orthorhombic W2TiMoSe8 in #25 by mBEEF => density of states within about 0.4 eV of the Fermi level 0.313 states/eV per atom
tetragonal Fe5Ir4 in #139 by MACE-MPA-0 (machine-learned potential) => lowest optical phonon at the zone centre (negative if imaginary) 94.28 cm⁻¹
Au2Cu in I4/mmm, (001) surface, 16.5 Å film by AM05 (remark: doubtful: it includes the strain energy of another functional's geometry) => surface energy 1.12 J/m2
orthorhombic LaY3As4 in #65, neutral La on the Y site (site 1 of 2), 32-atom cell by LDA => density of states within about 0.4 eV of the Fermi level 0.139 states/eV per atom
Sc6AlN7 in C2/m by SevenNet-l3i5+D3(BJ) (machine-learned potential) => shear modulus (Hill average) 146.6 GPa, Young's modulus (Hill average) 358.8 GPa, Poisson's ratio (Hill average) 0.224, longitudinal speed of sound in a polycrystal 9.768 km/s, transverse speed of sound in a polycrystal 5.828 km/s, elastic Debye temperature 867.5 K
Au7CuAl2 in I4/mmm by r2SCAN => formation energy -0.19 eV/atom
orthorhombic calcium metaplumbate by LDA => theoretical band gap 1.08 eV
monoclinic TlNbOF4(100) surface in #5, 9.3 Å film by HISS => theoretical smallest direct gap 6.192 eV
Zr2AgAl in I4/mmm by PBEsol (remark: without LO-TO splitting) => highest zone-center phonon frequency 300 cm-1
SrPbSe2 in P4/mmm, (110) surface, 12.3 Å film by HSE06 => mean distance to the nearest neighbour 2.980 Å, distance between the film's outermost nuclei 9.369 Å, shortest distance between two atoms 2.866 Å
orthorhombic strontium hafnium oxide (SrHfO3) in #62, Ti substitutional on Sr, 1 in 8 by LDA+U => theoretical widest gap near the Fermi level 2.118 eV, theoretical gap between filled and empty levels 1.478 eV; vs observed: SrHfO3 (Pnma): band gap 6.1 eV (film, spectroscopic ellipsometry)
tetragonal Sc2Pd2Sn in #127 by rev-vdW-DF2 (remark: doubtful: it includes the strain energy of another functional's geometry) => formation energy -0.90 eV/atom
triclinic RbBi2Br7(010) surface in #2, 9.1 Å film by vdW-DF3-opt1 => ionization energy 7.01 eV
cubic HfFe4Pt in #216, neutral Pt monovacancy, 24-atom cell by PBEsol => density of states within about 0.4 eV of the Fermi level 1.071 states/eV per atom, spin polarisation near the Fermi level -19.57 %, largest spin moment on one atom 1.978 μB
rhombohedral MgCd2Zn4Te7 in #160 by LDA => theoretical widest gap near the Fermi level 0.748 eV, theoretical gap between filled and empty levels 0.748 eV
TiV5Sn2 in P-4m2, neutral Ti vacancy, 32-atom cell by PBEsol => density of states within about 0.4 eV of the Fermi level 1.289 states/eV per atom
tetragonal SrGaN(100) surface in #129, 5.7 Å film by r2SCAN => electron affinity 3.26 eV
tetragonal RuInSn in #127 by MACE-MPA-0 (machine-learned potential) => volume 20.4 Å³/atom
hexagonal NbV2(10-10) surface in #194, 4.4 Å film by HSE12s => density of states within about 0.2 eV of the Fermi level 1.074 states/eV per atom
rhombohedral NiAg2Al5(11-20) surface in #160, 7.1 Å film by LDA (remark: doubtful: it includes the strain energy of another functional's geometry) => surface energy 1.37 J/m2
orthorhombic BeZnTe2(010) surface in #33, 16.5 Å film by HSE06 => theoretical smallest direct gap 3.087 eV
NaCl-type potassium iodide by r2SCAN => bulk modulus 12 GPa; vs observed: bulk modulus 11.7 GPa (rocksalt, 293 K)
α-quartz germanium(IV) oxide in #152, Ni substitutional on Ge, 1 in 9 by N12 => net spin moment of the cell 4 μB, largest spin moment on one atom 1.873 μB
tetragonal Y6ZnGeN8 in #111, neutral interstitial Y, 32-atom cell, from the pure elements by PBEsol (remark: doubtful) => formation energy -1.48 eV
RbCuF3 in I4/mcm, (100) surface, 11.8 Å film by r2SCAN => mean distance to the nearest neighbour 2.064 Å, distance between the film's outermost nuclei 11.33 Å, shortest distance between two atoms 1.807 Å
trigonal CdZn5S4Te2 in #156 by r2SCAN => lattice constant a 4.041 Å, lattice constant c 19.89 Å
rhombohedral CoPd5 in #155, Mn substitutional on Co, 1 in 4 by r2SCAN => substitution energy -1.51 eV
tetragonal Ni3GeSe4 in #121 by r2SCAN => lattice constant a 5.402 Å, lattice constant c 10.81 Å, density 5.946 g/cm³, mean distance to the nearest neighbour 2.320 Å, shortest distance between two atoms 2.299 Å
tetragonal MgLaSi2(110) surface in #141, 4.5 Å film by r2SCAN+SOC => density of states within about 0.2 eV of the Fermi level 0.441 states/eV per atom
tetragonal ScTiP in #129 by r2SCAN+D3(BJ) => density of states within about 0.4 eV of the Fermi level 0.740 states/eV per atom
NbW2Mo3 in Cmmm, neutral W-on-Mo antisite (next to 4 Mo and 4 W), 36-atom cell by HSE06 => density of states within about 0.4 eV of the Fermi level 0.344 states/eV per atom
Zr4VN4 in I4/m, (110) surface, 9.8 Å film by MS-PBEl (remark: doubtful: it includes the strain energy of another functional's geometry) => surface energy 2.51 J/m2